Computed values

crystal & space group & case & observed & method & remark & result \\
\hline
triclinic C3Cu2S3 & P-1, #2 & Ga replacing C (site 1 of 3), substituted fraction x = 1/12 & - & r²SCAN+SOC & doubtful: it includes the strain energy of another functional's geometry & energy of substitution 1.28 eV \\
monoclinic C2La2O & C2/c, #15 & (010)-oriented surface, 8.6 Å thick film & - & DFT (PBEsol) & - & WF 2.30 eV \\
cubic CHf3N3Zr & Pm-3m, #221 & neutral vacancy on the N sublattice, 32-atom supercell, referenced to the pure elements & - & DFT (PBEsol) & - & energy of formation 3.83 eV \\
monoclinic Ga4InN3PSb & Cm, #8 & - & - & optPBE-vdW & doubtful & average DOS within approximately ±0.4 eV of the Fermi level 0.115 states/eV per atom \\
monoclinic NbTa3V & C2/m, #12 & (100)-oriented surface, 13.2 Å thick film & - & DFT-LDA & doubtful: it includes the strain energy of another functional's geometry & γ_surf 3.10 J m-2 \\
monoclinic Ba5Ca5Sr2 & C2/m, #12 & La replacing Sr, substituted fraction x = 1/6 & - & r2SCAN meta-GGA & - & average DOS within approximately ±0.4 eV of the Fermi level 1.408 states/eV per atom \\
KVCl6 & F-43m & (110) surface, 6.8 Å film & - & r2SCAN meta-GGA & - & CBM depth below vacuum 6.39 eV \\
tetragonal Al3CoNiRh & P4mm, #99 & (110)-oriented surface, 6.2 Å thick film & - & r2SCAN meta-GGA & - & calculated band gap E_g 0.00 eV \\
1T-TiSe2 & P-3m1 & Lu substituting for Ti, 11.1% Lu & - & DFT (PBEsol) & - & average DOS within approximately ±0.4 eV of the Fermi level 0.283 states/eV per atom \\
rhombohedral Au6GeSr & R-3m, #166 & (11-20)-oriented surface, 6.9 Å thick film & - & r2SCAN meta-GGA & - & ⟨d_NN⟩ 2.657 angstrom; extent of the slab's atomic coordinates along the surface normal 5.687 angstrom; shortest interatomic distance d_min 2.538 angstrom \\
tetragonal silver gallium telluride & I-42d, #122 & In replacing Ag, substituted fraction x = 1/8 & - & MACE-MPA-0 (machine-learned potential) & - & energy of substitution 0.60 eV \\
tetragonal Hf2Sb & I4/mmm, #139 & (001)-oriented surface, 9.4 Å thick film & - & DFT (PBEsol) & - & average DOS within approximately ±0.2 eV of the Fermi level 1.427 states/eV per atom \\
hexagonal MnP2Ti6 & P-62m, #189 & (10-10)-oriented surface, 5.9 Å thick film & - & HSE06 hybrid DFT & - & average DOS within approximately ±0.2 eV of the Fermi level 0.397 states/eV per atom; near-E_F spin polarization -12.35 %; maximum local spin moment 1.908 μ_B \\
cubic AlCo2Si & Fm-3m, #225 & Ga replacing Si, substituted fraction x = 1/8 & - & DFT (PBEsol) & - & energy of substitution 0.56 eV \\
Ga8P6AsSb & Amm2 & N substituting for P (site 3 of 3), 16.7% N & - & DFT (PBEsol) & - & calculated E_gap (HOMO-LUMO) 0.000 eV \\
Y2PdAu3Al4 & P-4m2 & Fe substituting for Pd, 1 in 4 & - & DFT (PBEsol) & - & average DOS within approximately ±0.4 eV of the Fermi level 0.520 states/eV per atom; near-E_F spin polarization -4.59 %; total spin moment per cell 1.91 μ_B; maximum local spin moment 2.003 μ_B \\
tetragonal Ir3Ru & P4/mmm, #123 & neutral vacancy on the Ir sublattice (next to 12 Ir), 32-atom simulation cell & - & HSE06 hybrid DFT & - & average DOS within approximately ±0.4 eV of the Fermi level 0.715 states/eV per atom \\
YSc2S3 & P-3m1 & (11-20) surface, 5.6 Å film & - & r2SCAN meta-GGA & - & average DOS within approximately ±0.2 eV of the Fermi level 0.550 states/eV per atom \\
Fe4Co3 & I4/mmm & - & - & optPBE-vdW & - & net magnetic moment μ 2.26 Bohr magnetons per atom \\
orthorhombic Ga3PdSc4 & Pmm2, #25 & - & - & DFT (PBEsol) & - & average DOS within approximately ±0.4 eV of the Fermi level 0.787 states/eV per atom \\
Mn2TiS4 & C2/m & (010) surface, 8.2 Å film & - & DFT (PBEsol) & - & ⟨d_NN⟩ 2.277 angstrom; extent of the slab's atomic coordinates along the surface normal 7.492 angstrom; shortest interatomic distance d_min 2.215 angstrom \\
orthorhombic Cu2MnTi6V6 & Fmmm, #69 & - & - & HISS & - & calculated band gap E_g 0.00 eV \\
monoclinic Ge2Sb2SeTe4 & Cm, #8 & (010)-oriented surface, 8.9 Å thick film & Ge2Sb2SeTe4 (alloy, R-3m): band gap 0.59 eV (film, FTIR reflectance and ellipsometry) & r²SCAN+rVV10 & - & calculated lowest direct band-gap energy E_dir 0.274 eV \\
tetragonal AgBaSb & I41md, #109 & (100)-oriented surface, 4.7 Å thick film & - & r²SCAN+SOC & doubtful: it includes the strain energy of another functional's geometry & γ_surf 0.64 J m-2 \\
TiWCoPt & Pmmm & neutral Pt vacancy, 32-atom cell, from the pure elements & - & HSE06 hybrid DFT & doubtful: it includes the strain energy of another functional's geometry & energy of formation 4.60 eV \\
rhombohedral ordered AlAs0.6Sb0.4 & R3m, #160 & neutral Al-on-Sb antisite defect (site 2 of 2), 40-atom supercell, referenced to the pure elements & - & HSE06 hybrid DFT & doubtful: it includes the strain energy of another functional's geometry & energy of formation 2.59 eV \\
tetragonal CoPRh & P4/nmm, #129 & (100)-oriented surface, 8.7 Å thick film & - & HSE06 hybrid DFT & - & WF 4.94 eV \\
orthorhombic Ca3MgO4 & Cmmm, #65 & - & - & HSE06 hybrid DFT & - & calculated band gap E_g 5.59 eV \\
rhombohedral ordered W1.5Mo1.5Al & R32, #155 & - & - & HSE06 hybrid DFT & - & average DOS within approximately ±0.4 eV of the Fermi level 0.332 states/eV per atom \\
AgAuSc & - & thin film exposing the (100) face, ≈9 Å thick, Ag → Zn substitution at the outermost Ag sites & - & DFT (PBEsol) & - & average DOS within approximately ±0.2 eV of the Fermi level 0.415 states/eV per atom \\
RhCo & P3m1 & Ni substituting for Co (site 6 of 7), 14.3% Ni & - & DFT-LDA & - & average DOS within approximately ±0.4 eV of the Fermi level 1.370 states/eV per atom; near-E_F spin polarization -13.29 %; total spin moment per cell 12.26 μ_B; maximum local spin moment 1.780 μ_B \\
Pb2CdS3 & Immm & (001) surface, 18.2 Å film & - & MGGAC & - & E_vac − E_VBM 4.67 eV \\